According to DFT-PBE, the (111) facet of vacancy-ordered double perovskite Cs₂TeCl₆ (18.7 Å thin film) has a calculated bandgap of 2.79 eV. In the lab, bulk Cs2TeCl6 (Fm-3m) shows an optical gap of 2.51 eV (powder, optical absorption edge).

According to HSE06@PBE, the (112̄0) facet of In₃AlP₄ (P3m1) (8.1 Å thin film) has a calculated bandgap of 2.44 eV. Measurements on In3AlP4 (alloy, P63mc) find a band gap of 2.05 eV (nanostructure, 300 K, cathodoluminescence).

At the DFT-PBEsol level, Sc₂NiAl₃ (P3̄m1) shows a calculated bandgap of 0.00 eV.

According to HSE06@PBE, HfSn₂GeO₈ (Pmmm) has a calculated bandgap of 3.04 eV.

At the HSE06@PBE level, the (010) surface of monoclinic ZrO2 (P21/c) (5.2 Å film) shows a calculated bandgap of 3.70 eV. In experiments on bulk ZrO2 (P21/c), the band gap is 5.5 eV.

According to WC, the (11-20) surface of MgPtO2 (R-3m) (7.4 Å film) has a calculated bandgap of 0.00 eV.

According to DFT-r2SCAN, SnSi₇ (C2/m) has a calculated bandgap of 0.42 eV.

At the HSEsol level, 3R-MoSSe shows a calculated bandgap of 1.15 eV. Experiment gives MoSSe (Janus 1H monolayer, P3m1) an optical gap of 1.75 eV (monolayer, 77 K, photoluminescence).

At the DFT-HSE06 level, a two-dimensional structure of Sn₄SeS₇ shows a calculated bandgap of 2.27 eV.

At the HSE06@PBE level, the (110) facet of InGaN₂ (I4̄2d) (5.1 Å thin film) shows a calculated bandgap of 1.49 eV. As measured, In0.5Ga0.5N (alloy, wurtzite, P63mc) has a band gap of 1.75 eV (film, 295 K, optical absorption).

According to HSE06@PBE, the (010) facet of SnSiO₄ (Cmmm) (13.0 Å thin film) has a calculated bandgap of 3.08 eV.

At the HSE06+D3(BJ)-ATM level, the (11-20) surface of CdHgSTe (R3m) (8.9 Å film) shows a calculated bandgap of 1.71 eV.

At the DFT-r2SCAN level, Co₂TiSnO₆ (R3) shows a calculated bandgap of 1.14 eV.

At the DFT (LDA) level, the (112̄0) facet of wurtzite ZnO (6.6 Å thin film) shows a calculated bandgap of 1.41 eV. Measurements on bulk ZnO (P63mc) find a band gap of 3.4 eV (0 K).

According to HSE06@PBE, a two-dimensional structure of 4H-SnS₂ (P6₃mc) (2 layers thick) has a calculated bandgap of 2.23 eV. In experiments on bulk SnS2 (4-layer polytype, P63mc), the band gap is 2.22 eV (optical absorption).

At the PBE0@PBE level, TaNb₅N₁₀ (Cm) shows a calculated bandgap of 2.67 eV.

According to DFT (LDA), the (10-10) surface of LiAuSn2 (P-3m1) (11.2 Å film) has a calculated bandgap of 0.00 eV.

According to HSE06@PBE, w-AlN has a calculated bandgap of 5.39 eV. Experimentally, AlN (P63mc) has a band gap of 6.2 eV (2H, 300 K).

At the RPBE+D3 level, CsBa₂AsBr₂ (Amm2) shows a calculated bandgap of 1.27 eV.

According to DFT-PBE, the (112̄0) facet of AuAg (P6̄m2) (5.8 Å thin film) has a calculated bandgap of 0.00 eV.

At the PBE0@PBE level, the (112̄0) facet of MgGeN₂ (P3m1) (6.4 Å thin film) shows a calculated bandgap of 3.06 eV. As measured, MgGeN2 (Pna21) has a band gap of 4.28 eV (film, optical transmittance).

At the DFT-PBE level, TiSi2-type TiGe₂ shows a calculated bandgap of 0.00 eV. In experiments on it, the band gap is 0 eV (metallic, no gap).

At the DFT-PBEsol level, the (010) facet of MgZn₃O₄ (Cm) (4.9 Å thin film) shows a calculated bandgap of 1.88 eV. When Mg0.25Zn0.75O (alloy, wurtzite, P63mc) is measured, the band gap is 3.8 eV (film, 300 K, optical absorption).

At the DFT-HSE06 level, the (100) facet of K₂PdAs₂ (Cmcm) (9.9 Å thin film) (remark: doubtful: the run may have ended in a false, metastable or unconverged electronic or spin state) shows a calculated bandgap of 0.00 eV.

According to DFT-r2SCAN, MgZnSi₂O₆ (R3) has a calculated bandgap of 5.07 eV.

At the HSE06@PBE level, a film, in (110) orientation, of KNaH₂ (t_film ≈ 10 Å, surface ∥ parent {100}_cubic, outermost K → Ag) shows a calculated bandgap of 2.19 eV.

According to HSE06@PBE, Pb₂SSe (R3̄m) has a calculated bandgap of 0.58 eV. As measured, PbS0.5Se0.5 (alloy, Fm-3m) has a band gap of 0.33 eV (300 K).

According to DFT-PBE, WO2 (R3m) has a calculated bandgap of 1.04 eV.

According to HSE06@PBE, zincblende ZnTe has a calculated bandgap of 2.44 eV. When ZnTe (F-43m) is measured, the band gap is 2.39 eV (2 K).

According to DFT-PBEsol, the (100) facet of AgBiOTe (P4/nmm) (8.1 Å thin film) has a calculated bandgap of 0.29 eV.

According to DFT-PBEsol, AuIn₂Sn₂ (C2/m) has a calculated bandgap of 0.00 eV.

At the PBE+D3(BJ) level, a sheet of 2H-VS2 (P63/mmc) (1 layer) (remark: doubtful: the gap is so narrow that the bands may be crossed or inverted) shows a calculated bandgap of 0.04 eV.